1. Cr₂BiYO₆ [R3, #146], (0001) biaxial strain, ε∥ = +3.6%, ε⊥ = 0: WC largest local spin magnetic moment μ_spin 2.897 μB
2. Co₂Rb₂Cs₄O₅ [C2/m, #12]: PBE+U largest local spin magnetic moment μ_spin 2.520 μB
3. CrIrK₆F₁₂ [R-3m, #166], under an applied pressure of 8 GPa: GGA-PBE largest local spin magnetic moment μ_spin 2.784 μB
4. CrMn₂Sr₅O₁₀ [I4/mmm, #139]: r2SCAN meta-GGA largest local spin magnetic moment μ_spin 3.520 μB
5. CoCd₂Ge₂O₇ [P-42₁m, #113]: PBE+U largest local spin magnetic moment μ_spin 2.690 μB
6. orthorhombic VCrO₄ [Cmcm, #63], uniaxial [001] strain of -0.5%: SCAN largest local spin magnetic moment μ_spin 2.763 μB; vs observed: unstrained VCrO4 (VCrO4 type, Cmcm): ordered moment 2.1 μB (for Cr, neutron diffraction)
7. VTiO₃ [R3c, #161]: HSE06 hybrid DFT largest local spin magnetic moment μ_spin 1.380 μB
8. MnMgTe₂ [P-4m2, #115], uniaxial [001] strain of +1.2%: DFT-LDA largest local spin magnetic moment μ_spin 3.986 μB
9. ReMo₃S₈ [P-6m2, #187]: HSE03 largest local spin magnetic moment μ_spin 0.656 μB
10. CoBe₃KF₉ [P-6c2, #188]: r2SCAN meta-GGA largest local spin magnetic moment μ_spin 2.780 μB
11. Sr2MnFeO6 [P4/mmm], +0.75% biaxial strain in the (001) plane: GGA-PBEsol largest local spin magnetic moment μ_spin 2.807 μB, strain energy 1.071 meV/atom, average of the two in-plane principal stresses (tension taken as positive) 2.478 GPa
12. KGeVO₄ [Pna2₁, #33]: r2SCAN meta-GGA largest local spin magnetic moment μ_spin 1.820 μB
13. beta-CrPO₄, -3% (001) biaxial strain: PBE0 (remark: not the ground state) largest local spin magnetic moment μ_spin 2.892 μB; vs observed: unstrained CrPO4 (Cmcm): ordered moment 2.55 μB (for Cr, 5 K, powder neutron diffraction)
14. Co₆Fe₅Ti [P2/m, #10], [001], [010] shear strain component = +2.25%: DFT-LDA largest local spin magnetic moment μ_spin 2.579 μB, strain energy 2.130 meV/atom, σ_shear 2.861 GPa
15. CuMg₅O₆ [Cm, #8]: r2SCAN+D3(BJ)-ATM largest local spin magnetic moment μ_spin 0.670 μB
16. FeMn₂O₃ [P-3m1, #164]: HSE06 hybrid DFT largest local spin magnetic moment μ_spin 4.237 μB